Simulation summary

HSE06 hybrid DFT gives HfTa2Zr3N6 in No. 187 a volume per atom of 11.3 Å³/atom.

DFT (PBEsol) gives WNi3Ga2 in No. 123 (remark: without LO-TO splitting) a highest optical phonon frequency at Γ of 239 cm^-1.

In experiments on FeTe2 (Pnnm), the volume is 21.44 Å³/atom (diffraction). PET-OMAD-S (machine-learned potential) gives marcasite FeTe2 in No. 58 a volume per atom of 20.6 Å³/atom.

HISS predicts that Zr2IrCo3 in No. 166 (remark: without LO-TO splitting) has a highest optical phonon frequency at Γ of 320 cm^-1.

DFT-LDA predicts that Mg2Zn3HgO6 in No. 5 has an E_f of -1.72 eV/atom.

PET-OMat-S (machine-learned potential) predicts that CaCu2As2 in No. 164 (fixed CaMn2As2 cell) (remark: without LO-TO splitting) has a highest optical phonon frequency at Γ of 206 cm^-1.

DFT (PBEsol) predicts that Sr2ScTaO6 in No. 123 has a m_e* of 0.57 mₑ.

PBEsol+DMFT gives CoMn3Ni4 in No. 123 (+2.4% uniaxial deformation along [110], cell otherwise fixed) (remark: not the ground state) a maximum dynamically screened moment of a d shell in the paramagnetic state of 2.594 μB and a largest unscreened (instantaneous) d-shell local moment of 3.040 μB.

DFT (PBEsol) predicts that MgSnN2 in No. 33 has a highest Γ-point phonon frequency of the simulation cell of 652.8 cm^-1.

PBEsol on HSE06 bands with spin–orbit coupling predicts that Al3P2As in No. 119 (+1% (001) biaxial strain) has a 300 K electron mobility averaged over x, y and z of 615.8 cm² V⁻¹ s⁻¹, a mean mobility of electrons parallel to the strained plane at T = 300 K of 771.8 cm² V⁻¹ s⁻¹, a cross-plane electron mobility (normal to the strained plane, 300 K) of 304.0 cm² V⁻¹ s⁻¹, a directionally averaged hole mobility at 300 K of 151.1 cm² V⁻¹ s⁻¹, a 300 K average hole mobility in the plane of the applied strain of 148.6 cm² V⁻¹ s⁻¹ and a mobility of holes along the normal to the strained plane at T = 300 K of 156.2 cm² V⁻¹ s⁻¹.

DFT (PBEsol) gives Ba3Ti2O7 in Fmm2 (at 5 GPa) a volume per atom of 13.5 Å³/atom.

r2SCAN meta-GGA predicts that La3CaMg2 in No. 123 has a volume per atom of 34.5 Å³/atom.